First-principles data

F6NiPt in R-3, rhombohedral, biaxially strained by +0.75% in the (10-10) plane / B1WC / calculated Eg: 3.67 eV
SrMg2Bi2 in I4/mmm, +2% biaxial strain in the (001) plane / GW (G₀W₀@r2SCAN) (remark: doubtful: the step to a band edge, which was taken from another method's bands, may not hold here) / calculated Eg: 0.35 eV
B1 calcium monotelluride, +4.5% (110) biaxial strain, out-of-plane dimension fixed / HSE06 hybrid DFT / calculated Eg: 2.43 eV [measured: unstrained CaTe (Fm-3m): optical gap 4.1 eV]
InGaAlAs3 in C2221 / DSH / calculated Eg: 1.59 eV
AlMgNbO6Sr in F-43m, cubic / HLE17 / calculated Eg: 3.01 eV
In4GaPAs4 in R3m, +1.5% biaxial strain in the (0001) plane / r2SCAN meta-GGA / calculated Eg: 0.16 eV
ordered Sc0.5In0.25Al0.25N in P2/m, monoclinic / DD-RSH-CAM / calculated Eg: 2.85 eV
B2Ni2Ta in I4/mmm, tetragonal, with the lattice vectors of HfNi2B2 / HSE12+SOC / calculated Eg: 0.00 eV